First-principles data

crystal; space group; case; experiment; method; remark; result
SiGa; Fm-3m; -; -; r²SCAN; doubtful: it includes the strain energy of another functional's geometry; energy relative to the I-4m2 phase 33.77 meV/atom
tetragonal LaYAl2O6; I-42m; biaxial ε_∥ = +1.5%, (001) plane; -; PBE; -; mean atomic volume 11 Å³/atom
monoclinic SnSi5Ge6; Cm; [010] axis strained uniaxially by +0.5%; -; PBEsol; doubtful: the gap is so narrow that the bands may be inverted; m_e* 0.28 m_0
rhombohedral PbCdSSe; R3m; biaxial ε_∥ = +3%, (0001) plane; -; vdW-DF-C09; -; mean atomic volume 25 Å³/atom
monoclinic LaScHf2O7; C2; -; -; PBEsol; -; theoretical E_g (direct) 4.344 eV
TaGe2; P6222; +1.5% biaxial strain in the (0001) plane; unstrained TaGe2 (CrSi2 type, P6222): a = 4.943 Å, density 11.392 g/cm³ (X-ray density); PBEsol; -; "unit cell dimension a 5.018 Å; length of lattice vector c 6.705 Å; density ρ 11.12 g/cc; mean nearest-neighbour distance 2.658 Å; shortest Ge nearest-neighbour distance 2.652 Å; maximum first-shell Ge–neighbour separation r_max 2.918 Å"
orthorhombic KScHf2O6; Amm2; -; -; SevenNet-0 (machine-learned potential); -; lowest Γ-point phonon frequency excluding acoustic modes (imaginary reported as negative) -43.84 cm⁻¹
rhombohedral Zn2SSe; R3m; -; -; vdW-DF-cx; -; energy relative to the Cm phase 6.12 meV/atom
trigonal HfTiTe4; P-3m1; -; -; PBE+D3(BJ); -; "unit cell dimension a 3.792 Å; length of lattice vector c 12.93 Å; density ρ 7.598 g/cc; mean nearest-neighbour distance 2.811 Å; shortest Ti nearest-neighbour distance 2.765 Å; maximum first-shell Ti–neighbour separation r_max 2.765 Å"
trigonal Hf3TiAl2C2; P-3m1; biaxial ε_∥ = -0.75%, (0001) plane; -; r²SCAN; -; mean atomic volume 16 Å³/atom
monoclinic GeSi5N8; Pm; [010] axis strained uniaxially by +1.5%; -; PET-OMAD-S (machine-learned potential); -; mean atomic volume 11 Å³/atom
MnTe; P63/mmc; -; -; PBE; doubtful; density of states within about 0.2 eV of the Fermi energy 0.329 states/eV per atom
orthorhombic In4PSb3; Pmm2; -; -; PET-MAD-S 1.6 (machine-learned potential); without LO-TO splitting; top zone-centre optical mode 289 cm⁻¹
trigonal InBSb2; P3m1; -; -; PET-OMat-S (machine-learned potential); without LO-TO splitting; top zone-centre optical mode 484 cm⁻¹
orthorhombic WHfO4; Cmmm; -; -; TPSS; -; density of states within about 0.2 eV of the Fermi energy 0.751 states/eV per atom
orthorhombic WCrSi4; Cmmm; biaxial ε_∥ = +1.6%, (001) plane; -; WC; -; density of states within about 0.2 eV of the Fermi energy 0.115 states/eV per atom
TiWCN; R3m; at 6 GPa; -; r²SCAN; -; "unit cell dimension a 3.028 Å; length of lattice vector c 14.98 Å; density ρ 10.79 g/cc; mean nearest-neighbour distance 2.116 Å; shortest C nearest-neighbour distance 2.079 Å; maximum first-shell C–neighbour separation r_max 2.116 Å"
trigonal Cu2AlGaO4; P-3m1; (0001)-plane biaxial strain: -3%, cell clamped out of plane; -; WC; -; m_e* 0.54 m_0
tetragonal hafnium oxide (HfO2); P42/nmc; [100] axis strained uniaxially by -1.6%; unstrained HfO2 (phase not stated): band gap 5.65 eV (indirect); SCAN; -; theoretical band-gap energy 5.1 eV
monoclinic Pt4GeSi3; Pm; (100)-plane biaxial strain: -3.6%, cell clamped out of plane; -; LDA; -; "density of states within about 0.2 eV of the Fermi energy 0.235 states/eV per atom; total energy per atom referenced to zero strain 58.87 meV/atom; direction-averaged in-plane stress σ_ip (positive for tension) -19.11 GPa"
3C-gallium phosphide; -; -; bulk modulus 88.7 GPa (zincblende); RPBE; -; bulk modulus B_0 71 GPa
cubic LaIn3; Pm-3m; -; band gap 0 eV (a metal, no gap); r²SCAN+SOC; -; theoretical band-gap energy 0.0 eV
monoclinic Li4Mn5Fe3O16; Cm; -; -; PBE+U; -; net magnetic moment μ 1.1 μ_B/atom
monoclinic GaScO3; Cm; strained +1.8% in shear between [001] and [010]; -; PBEsol; -; m_e* 0.41 m_0
tetragonal FeNi3ZnAl3; P4mm; -; -; SCAN; -; theoretical band-gap energy 0.0 eV
rhombohedral aluminum carbide; R-3m; -; -; HSE06; -; theoretical E_g (direct) 2.898 eV
face-centered cubic nickel; -; antiferromagnetic order between adjacent (111) planes; Ni (Fm-3m): volume 10.94 Å³/atom (293 K, diffraction); PBEsol; -; mean atomic volume 10 Å³/atom
MnFeCo2Ni4; Pmm2; +2.25% biaxial strain in the (001) plane; -; MACE-MPA-0 (machine-learned potential); -; mean atomic volume 11 Å³/atom
rhombohedral InAlS3; R-3; -; -; PBEsol; without LO-TO splitting; top zone-centre optical mode 377 cm⁻¹
TaNb3P4; C2/m; -; -; PBEsol; -; heat of formation -0.7 eV per atom
pyrargyrite (silver thioantimonite); -; 2 GPa; -; PBE; -; orientationally averaged effective hole mass (harmonic average) 0.458 m_0
ST12 germanium; -; [110] axis strained uniaxially by +1.2%; -; PBE; -; lowest Γ-point phonon frequency excluding acoustic modes (imaginary reported as negative) 49.76 cm⁻¹